Calculated properties

With r2SCAN+D4, we obtain for monoclinic MoO3 [P21/c] an average volume per atom of 12.9 Å³/atom. As measured, MoO3 (Pnma) has a volume of 12.68 Å³/atom (diffraction).

Calculations on trigonal TiScN [P3m1] with r²SCAN yield a crystallographic density D_x of 4.19 g/cm³, an atomization energy per atom of 5.85 eV atom⁻¹ and a DOS at the Fermi level of 0.531 per eV per atom.

With vdW-DF2, we obtain for monoclinic TlOH·H2O [Pc] a potential well depth ΔE of the polar state of 29.9 meV/atom and a polarization switching barrier of 29.9 meV/atom.

With HSE06, we obtain for orthorhombic K2SiO3 [Cmcm] a calculated bandgap of 5.67 eV.

Calculations on tetragonal Mo2ThSi2C [P4/mmm] with r²SCAN yield a formation enthalpy of -0.55 eV atom⁻¹.

With r²SCAN, we obtain for DyOsB2 [Pnma] a bulk modulus B of 219 GPa.

With PBEsol, we obtain for hexagonal InTi7H2 [P-6m2] a crystallographic density D_x of 5.37 g/cm³ and a DOS at the Fermi level of 1.15 per eV per atom.

Calculations on CsAsO2 [Cc] (gap: G0W0) with the Bethe-Salpeter equation (on r2SCAN's bands, from G0W0's gap) yield a calculated first bright exciton energy (based on the G0W0 gap) of 4.42 eV.

Calculations on half-Heusler BiNiLu (temperature: 300) with Boltzmann equation in PET-MAD (on a structure that the potential relaxed and DFT didn't) yield a Tr(κ_L)/3 at 300 K (BTE, ML interatomic potential) of 10.70 W/(m K), a BTE-calculated κ_latt in the direction of easiest heat flow at 300 K (ML interatomic potential) of 10.70 W/(m K), a smallest eigenvalue of κ_lat (ML potential, phonon BTE, T = 300 K) of 10.7 W/(m K), a ratio of maximum to minimum directional lattice thermal conductivity at 300 K from the Boltzmann transport equation with a machine learning interatomic potential of 1.00, a mean phonon thermal conductivity κ_ph at 300 K for isotopically pure material (Boltzmann transport, machine-learned force field) of 10.70 W/(m K) and a MLIP-predicted mean relative line width of the phonon modes at 300 K from the Peierls-Boltzmann equation of 1.1 %.

Calculations on orthorhombic Cs2SiP2 [Ibam] with DD-r2SCANH with spin-orbit coupling yield a calculated bandgap of 2.57 eV.

Calculations on orthorhombic CdRb2O2 [Pbcn] with r²SCAN yield a calculated bandgap of 1.82 eV.

Calculations on orthorhombic RhO2H [Pmn21] with r²SCAN yield a pressure coefficient of the mean refractive index of -6.41 10⁻³ per GPa, a maximum stress-optic constant C of 21.11 per TPa, a maximum acousto-optical figure of merit n⁶p²/(ρv³) for longitudinal sound waves of 20.61 10⁻¹⁵ s³/kg and a largest Brillouin scattering figure of merit n⁷p²/ρv of 600.9 10⁻⁹ m² s/kg.